Computed values

- Ti2Ni3CuAl2 [P3m1], Ag substituting for Ni (next to 3 Al, 1 Cu, 3 Ni and 4 Ti), 1 in 12: DFT-LDA (remark: doubtful: it includes the strain energy of another functional's geometry) substitution energy 1.44 eV
- BaCuSn [P6<sub>3</sub>/mmc, #194]: rev-vdW-DF2 density of states within about 0.4 eV of the Fermi energy 0.731 states/eV per atom
- (100)-oriented CsIO<sub>3</sub> surface [Pmn2<sub>1</sub>, #31], thickness t = 13.1 Å: r2SCAN+rVV10 theoretical minimum direct energy gap 3.926 eV; vs lab value: bulk CsIO3 (R3m): band gap = 4.2 eV (powder)
- (010)-oriented Sn<sub>3</sub>Ge<sub>2</sub>Si surface [Cm, #8], 4.3-Å-thick slab passivated with hydrogen: HSE06 hybrid DFT (remark: doubtful: this k-mesh is coarse for a metal) ionization energy 5.31 eV
- CdZn3S4 [R3m]: r2SCAN meta-GGA theoretical minimum direct energy gap 2.085 eV; vs lab value: Cd0.25Zn0.75S (alloy, P63mc): band gap = 3.2 eV (film, optical absorption)
- MnPd<sub>10</sub> [C2/m, #12]: r2SCAN meta-GGA minimum interatomic distance 2.729 angstrom
- TlAlPo<sub>2</sub> [I4/mcm, #140]: PET-MAD-S 1.6 (machine-learned potential) G<sub>VRH</sub> 11.28 GPa, Young's modulus (Voigt–Reuss–Hill average) 29.08 GPa, C<sub>11</sub> 30.05 GPa, C<sub>12</sub> 16.32 GPa, C<sub>13</sub> 16.23 GPa, C<sub>33</sub> 56.89 GPa
- LaZnSi [P6<sub>3</sub>/mmc, #194]: DFT-LDA (remark: doubtful: it includes the strain energy of another functional's geometry) formation enthalpy -0.64 eV per atom
- Hf<sub>2</sub>WGa<sub>3</sub> [R-3m, #166]: GGA-PBEsol incompressibility 159 GPa
- Cd<sub>3</sub>ZnS<sub>3</sub>Te [R3m, #160], chlorine substitutional on tellurium (ClTe), 1 out of 4: HSE06 hybrid DFT (remark: doubtful: it includes the strain energy of another functional's geometry) substitution energy 0.34 eV
- ε-FeSi-type NiSi, titanium substitutional on nickel (TiNi), 1 out of 16: HSE06 hybrid DFT substitution energy -0.40 eV
- (110)-oriented AuSnBi surface [F-43m, #216], thickness t = 9.7 Å: GGA-PBEsol (remark: doubtful: the k-mesh, or the interpolation on it, may be too coarse) electron work function 4.31 eV
- Cs<sub>2</sub>Ti<sub>2</sub>Te<sub>3</sub>Se [P1, #1]: GGA-PBEsol formation enthalpy -0.93 eV per atom
- (110)-oriented NiCuAl<sub>2</sub> surface [Fm-3m, #225], thickness t = 8.2 Å: GGA-PBEsol E<sub>surf</sub> 1.50 J m⁻²
- anti-rutile Ti<sub>2</sub>N, cerium substitutional on titanium (CeTi), with 6.25% cerium: TM density of states within about 0.4 eV of the Fermi energy 0.682 states/eV per atom
- Ti<sub>2</sub>Ge [P4/nmm, #129], zirconium substitutional on titanium (ZrTi) (5-fold site), 1 out of 16: HISS density of states within about 0.4 eV of the Fermi energy 0.599 states/eV per atom
- In8Sn [I4/mmm], (110) surface, 13.6 Å film: GGA-PBEsol (remark: doubtful) density of states within about 0.2 eV of the Fermi energy 0.447 states/eV per atom
- LaAg5Zn7 [C2], (100) surface, 9.1 Å film: HSE06 hybrid DFT (remark: doubtful: it includes the strain energy of another functional's geometry) E<sub>surf</sub> 1.00 J m⁻²
- TaPt<sub>2</sub>S<sub>2</sub>Se<sub>4</sub> [Cm, #8], 2D sheet, N = 2 layers: r2SCAN+rVV10 (remark: doubtful) electron work function 4.93 eV
- LiNbSe<sub>3</sub> [R-3, #148]: OFR2 (remark: doubtful: it includes the strain energy of another functional's geometry) formation enthalpy -0.89 eV per atom
- HfTiS<sub>2</sub>Se<sub>2</sub> [P2/m, #10], 2D sheet, N = 2 layers: r2SCAN+D3(BJ) avg. NN distance r<sub>NN</sub> 2.503 angstrom, vertical distance between the top and bottom atoms 9.219 angstrom, average interlayer spacing 6.012 angstrom
- Sc<sub>4</sub>FeCo<sub>3</sub>, (100) slab, ~9 Å thick ({110} of the parent cubic lattice), outermost Co replaced by Ir: GGA-PBEsol magnetization M 0.16 μB per atom
- Mg<sub>5</sub>Ta<sub>4</sub> [I4/mmm, #139]: PET-OMAD-S (machine-learned potential) cell volume per atom 19.5 Å³/atom
- (110)-oriented Ba<sub>2</sub>LaRhO<sub>6</sub> surface [Fm-3m, #225], thickness t = 12.0 Å: GGA-PBEsol E<sub>surf</sub> 1.01 J m⁻²